ZrCl2, sheet by GLLB-SC => computed band gap 1.16 eV
ScNiP (F-43m) by WC => mean electron mass 1.13 electron masses
In2Ga2SSe3, sheet, -1.5% biaxial strain in its plane by HSE06@PBE => computed smallest direct gap 2.771 eV
TiTaN2 (P-6m2), pressure: 2 GPa by DFT (PBEsol) => lattice constant a 2.929 Å, lattice constant c 5.296 Å, density 10.84 g/cm³, mean distance to the nearest neighbour 2.141 Å
Cr2V2O7 (Ima2) by r2SCAN meta-GGA => net moment 0.73 μB per atom
BeAl (P-6m2), at 6 GPa by DFT (PBE) => density of states within about 0.2 eV of the Fermi level 0.389 states/eV per atom, mean Fermi velocity 11.49 10⁵ m/s
AsP2 (P21/m) by PBE+D3(BJ) => density 4.347 g/cm³, mean distance to the nearest neighbour 2.331 Å, lattice constant a 3.951 Å, lattice constant b 3.471 Å, lattice constant c 7.843 Å, β of the conventional cell 103.6 °
BaAl2SnO6 (Imm2) by DFT-LDA => computed smallest direct gap 0.892 eV
Cs3MnCo2F9 (P63/mmc) by PBE+U => energy of formation -2.76 eV per atom
Bi2SbS3 (P-3m1) by PET-OMat-S (machine-learned potential) => lowest optical phonon at the zone centre (negative if imaginary) 26.53 cm⁻¹
HfZr5N6 (C2/m), +4.5% shear, axes [010] and [001] by DFT (PBEsol) => mean distance to the nearest neighbour 2.234 Å, shortest distance from Zr to its first shell of neighbours 2.242 Å, longest distance from Zr to its first shell of neighbours 2.337 Å
In2SeS, isolated sheet by DFT (PBE) (remark: doubtful) => ionization potential 6.24 eV
ZnSnO2, isolated sheet by DFT (PBE) => mean distance to the nearest neighbour 2.081 Å, height between the outermost atoms 1.583 Å, lattice constant a 3.935 Å, mean distance from the Zn site to its 4 nearest neighbours 2.019 Å
In2TeS (Fmmm), (010) biaxial strain, ε = +1% by r2SCAN meta-GGA => computed smallest direct gap 0.303 eV
ScCu2InO4 (P312) by DFT (PBEsol) => energy of formation -1.79 eV per atom
MgZnO2 (P-4m2), (001) biaxial strain, ε = -1.5% by PBE+U+D3(BJ) => computed smallest direct gap 2.175 eV [measured: MgZnO2 (alloy, P63mc): band gap 4.5 eV (film)]